DFT results

hybrid DFT (HSE06) predicts that Y2CoSn3 (space group Cm) has a cell volume per atom of 22.9 Å³ per atom. DFT (PBEsol) predicts that ordered Ba0.5Ca0.5FBr (space group P4mm) has a cell volume per atom of 21.6 Å³ per atom. DFT (PBEsol) gives YNiGe (space group P63/mmc) a cell volume per atom of 17.7 Å³ per atom. HSE12s+SOC predicts that Ti3WPd2 (space group Cmmm) (at 3 GPa) has a cell volume per atom of 15.3 Å³ per atom. N12 gives RbGaO2 (space group I-42d) a cell volume per atom of 16.2 Å³ per atom. PET-OMat-S (machine-learned potential) gives ordered Sc0.25In0.25Ga0.5N (space group P3m1) a cell volume per atom of 13.6 Å³ per atom. DFT (r2SCAN) predicts that TiV2O4 (space group Imma) has a cell volume per atom of 10.9 Å³ per atom. DFT (PBEsol) gives CuAgHgSnSe2Te2 (space group C2) (+1.6% biaxial strain in the (010) plane) a cell volume per atom of 28.6 Å³ per atom. hybrid DFT (HSE06) predicts that ordered Mg0.5Hg0.5Te (space group Pmn21) has a cell volume per atom of 31.9 Å³ per atom. DFT (r2SCAN) gives lead zirconate (PbZrO3) (space group P21/m) (at 8 GPa) a cell volume per atom of 13.1 Å³ per atom. In experiments on PbZrO3 (Pbam) at ambient pressure, the volume is 14.27 Å³/atom (100 K, diffraction). DFT (PBEsol) gives Hf3In (space group Pm-3n) a cell volume per atom of 21.0 Å³ per atom. HISS predicts that Sn3Ge (space group C2/m) has a cell volume per atom of 31.3 Å³ per atom. DFT (r2SCAN) gives Cd5S2Te3 (space group I-4m2) a cell volume per atom of 30.9 Å³ per atom. MACE-MPA-0 (machine-learned potential) gives YPdZnGa2 (space group I-4m2) a cell volume per atom of 18.6 Å³ per atom. DFT (PBEsol) gives ordered TiTa0.5Nb0.5Ge (space group P-4m2) a cell volume per atom of 16.7 Å³ per atom. PET-OMAD-S (machine-learned potential) predicts that 1T-nickel ditelluride (space group P-3m1) has a cell volume per atom of 22.0 Å³ per atom. In the lab, NiTe2 (P-3m1) shows a volume of 22.94 Å³/atom (diffraction). PET-OMat-S (machine-learned potential) predicts that ordered Cd0.25Zn0.75O (space group P-4m2) has a cell volume per atom of 13.4 Å³ per atom. DFT (PBEsol) predicts that Si2Ge3C (space group Imm2) (at 10 GPa) has a cell volume per atom of 16.3 Å³ per atom. hybrid DFT (HSE06) predicts that HfSiC2 (space group Pmc21) has a cell volume per atom of 12.6 Å³ per atom. DFT (LDA) gives PtAu (space group P4/nmm) (2 + 2 superlattice) a cell volume per atom of 15.6 Å³ per atom. DFT (LDA) predicts that KIrS2 (space group R3m) (+3% uniaxial strain along [0001]) has a cell volume per atom of 19.4 Å³ per atom. DFT (r2SCAN) gives Zr2TaVN4 (space group P3m1) a cell volume per atom of 10.8 Å³ per atom. BEEF-vdW gives CuIn3Sb2Te2 (space group P-4m2) (-3% uniaxial strain along [100]) a cell volume per atom of 34.4 Å³ per atom. MS-PBEl predicts that ordered Cd0.4Hg0.4Zn0.2Se (space group Imm2) has a cell volume per atom of 28.3 Å³ per atom. DFT (PBEsol) gives B1 scandium phosphide a cell volume per atom of 18.1 Å³ per atom. When it is measured, the volume is 18.74 Å³/atom (diffraction). DFT (PBEsol) predicts that BaIrCoB2 (space group I-4m2) (remark: doubtful: it relaxed to a cell whose proportions differ from the given one's by over 8%) has a cell volume per atom of 16.0 Å³ per atom. SevenNet-l3i5+D3(BJ) (machine-learned potential) predicts that ordered Rb0.5K1.5ZnAsH (space group Pm) (-1.2% uniaxial strain along [001]) has a cell volume per atom of 25.2 Å³ per atom. MACE-MPA-0 (machine-learned potential) gives ruthenium sesquisilicide (Ru2Si3) (space group I4/mmm) a cell volume per atom of 12.8 Å³ per atom. Measurements on Ru2Si3 (P-4c2) find a volume of 13.47 Å³/atom (diffraction). DFT (PBEsol) predicts that Ca2Ti2SnSiO10 (space group C2) (+2.25% biaxial strain in the (010) plane) has a cell volume per atom of 12.7 Å³ per atom. rVV10 predicts that Bi3SbP4S4 (space group P1) has a cell volume per atom of 27.3 Å³ per atom. DFT (r2SCAN) predicts that In4AlGaP4Sb2 (space group P1) has a cell volume per atom of 26.5 Å³ per atom. DFT (r2SCAN) gives Ga3P2As (space group I-4m2) a cell volume per atom of 21.0 Å³ per atom.